{"compound": "marcasite-type RuP₂", "space_group": "Pnnm, orthorhombic", "method": "revPBE", "calculated band gap [eV]": 0.49, "experiment": "optical gap = 0.8 eV (single crystal, 298 K, contains 0.85 wt% Sn from flux, optical absorption edge)"}
{"compound": "ordered Hf₁.₅Zr₀.₅N", "space_group": "Amm2, orthorhombic", "system": "+1.5% biaxial strain in the (100) plane", "method": "PBE", "lattice parameter a [angstrom]": 3.242, "lattice constant b [angstrom]": 7.666, "unit-cell edge length c [angstrom]": 7.735, "theoretical density [g/cm³]": 11.31, "mean nearest-neighbor separation [angstrom]": 2.250, "shortest N–neighbor distance in the first coordination shell [angstrom]": 2.233}
{"compound": "ScNiO3", "space_group": "P4mm", "system": "at 1.5 GPa", "method": "PBEsol", "lattice parameter a [angstrom]": 3.565, "unit-cell edge length c [angstrom]": 4.048, "theoretical density [g/cm³]": 4.895, "mean nearest-neighbor separation [angstrom]": 1.898, "shortest O–neighbor distance in the first coordination shell [angstrom]": 1.814, "maximum first-shell O–neighbour separation r_max [angstrom]": 1.911}
{"compound": "rutile SnO₂", "method": "CHGNet 0.3.0 (machine-learned potential)", "V/N [A^3/atom]": 12.6, "experiment": "volume = 11.92 Å³/atom (diffraction)"}